Calculated properties

We ran PET-OMAD-S (machine-learned potential) on ZrNb2N3 in P-3m1 and found that its volume is 10.9 Å³ per atom.

When cubic CoCu2 in Fm-3m is calculated with PBEsol, the lattice constant a is 5.434 Å, the density is 7.702 g/cm³ and the mean distance to the nearest neighbour is 2.353 Å.

We ran PBEsol on monoclinic ZrHfO4 in P21/c (-1.5% axial strain in the [001] direction) and found that its lattice constant a is 5.793 Å, its lattice constant b is 4.890 Å, its lattice constant c is 5.728 Å, its density is 7.365 g/cm³, its mean distance to the nearest neighbour is 2.083 Å and its shortest distance from Hf to its first shell of neighbours is 2.081 Å.

We ran RPBE on tetragonal TaSbO5 in I4mm (1.5 GPa) and found that its calculated band gap is 1.96 eV.

When cubic LiAlCo4Se8 in F-43m is calculated with PBEsol, the shear modulus (Hill average) is 35.90 GPa, the Young's modulus (Hill average) is 94.34 GPa, the elastic constant C11 is 118.1 GPa, the elastic constant C12 is 67.65 GPa and the elastic constant C44 is 45.49 GPa.

When cubic La2MnSnO6 in Fm-3m (10 GPa) is calculated with PBEsol+U, the density of states within about 0.2 eV of the Fermi level is 0.165 states/eV per atom, the spin polarisation near the Fermi level is 44.32 % and the largest spin moment on one atom is 3.863 μB.

We ran PBEsol+D3(BJ) on a sheet of bismuth telluride and found that its ionization potential is 5.31 eV.

We ran r²SCAN+rVV10 on Nb6PtPd in P4/mmm and found that its calculated band gap is 0.00 eV.

We ran r2SCAN on hexagonal silicon carbide in P63/mmc (remark: doubtful: it includes the strain energy of another functional's geometry) and found that its energy relative to the Cm structure is -26.33 meV/atom.

We ran vdW-DF-cx on TiSn3S8 in Pm (-0.8% biaxial strain in the (001) plane) (remark: doubtful) and found that its density of states within about 0.4 eV of the Fermi level is 0.122 states/eV per atom.

Experiment gives Ni2In3 (P-3m1) a formation enthalpy of -104 kJ/mol, or -0.215 eV per atom (at 298 K). When Ni2In3 in P-3m1 is calculated with PBEsol, the energy of formation is -0.22 eV per atom.

We ran r2SCAN on orthorhombic ThAu in Cmcm and found that its longest distance from Au to its first shell of neighbours is 3.284 Å.

As measured, unstrained Cr2O3 (corundum, R-3c) has an ordered moment of 2.76 μB (for Cr, extrapolated to 0 K). When alpha-chromia ((10-10) biaxial strain, ε = -2%) is calculated with WC, the largest spin moment on one atom is 2.615 μB.

We ran r2SCAN on orthorhombic Nb3W3Al2 in Pmm2 and found that its calculated band gap is 0.00 eV.

When orthorhombic CrNbSe4 in Cmmm is calculated with PBE (remark: doubtful: differences from other cells or methods may come from unequal k-meshes, smearings or other settings), the largest spin moment on one atom is 2.338 μB.

When zinc blende SnGe is calculated with MACE-MPA-0 (machine-learned potential), the volume is 28.5 Å³ per atom.

We ran MACE-MPA-0+D3(BJ) (machine-learned potential) on monoclinic LuScTa2O8 in P2 and found that its bulk modulus is 154 GPa.

When cubic perovskite rubidium lead trichloride (2 GPa) is calculated with r2SCAN, the calculated smallest direct gap is 2.116 eV.

Measurements on ReSTe (F-43m) find a volume of 21.19 Å³/atom (diffraction). We ran LDA on rhombohedral ReSTe in R3m and found that its volume is 19.5 Å³ per atom.

When wurtzite SiGe (-1.2% axial strain in the [11-20] direction) is calculated with r2SCAN, the volume is 21.3 Å³ per atom.

We ran SevenNet-0 (machine-learned potential) on SnSi7C8 in Pm and found that its lowest optical phonon at the zone centre (negative if imaginary) is 118.2 cm⁻¹.

As measured, GeTe (Fm-3m) has a volume of 26.81 Å³/atom (diffraction). We ran RPBE on cubic germanium telluride in F-43m and found that its volume is 40.3 Å³ per atom.

Experimentally, unstrained SiO2 (P42/mnm) has an optical gap of 8.75 eV (single crystal, 290 K, optical absorption threshold). We ran GW (G0W0 from PBE) on SiO2 in P6222 (+2% biaxial strain in the (0001) plane) and found that its calculated smallest direct gap is 8.839 eV.

We ran PBEsol on orthorhombic InGaAsSb in Pmm2 and found that its volume is 28.4 Å³ per atom.

We ran r2SCAN on monoclinic Sc3InN4 in P21/m (+1.5% axial strain along [100] at fixed cross-section) and found that its mean electron mass is 0.45 electron masses.

We ran r2SCAN on CdSc2SnO6 in P-6m2 and found that its energy of formation is -2.46 eV per atom.

We ran LDA on cubic palladium silicide in Fm-3m ((001) biaxial strain, ε = +1%) and found that its density of states within about 0.2 eV of the Fermi level is 0.485 states/eV per atom and its mean Fermi velocity is 6.407 10⁵ m/s.

We ran rev-vdW-DF2 on orthorhombic Mo3WTe8 in Imm2 and found that its calculated band gap is 0.72 eV.

We ran PBEsol on triclinic Li4TeO5 in P-1 (-4.5% (010) biaxial strain, out-of-plane dimension fixed) and found that its mean electron mass is 0.74 electron masses.

We ran LDA on MgSiO3 in Pbcn (-2.4% biaxial strain in the (001) plane) and found that its longest distance from Si to its first shell of neighbours is 1.668 Å and its strain normal to the (001) plane is 1.555 %.

When monoclinic YInN2 in C2/m (+1% axial strain in the [100] direction) is calculated with PBEsol, the volume is 13.6 Å³ per atom.

When tetragonal PtAl4 in I4/m is calculated with MACE-MPA-0 (machine-learned potential) (remark: without LO-TO splitting), the top optical phonon is 309 cm⁻¹.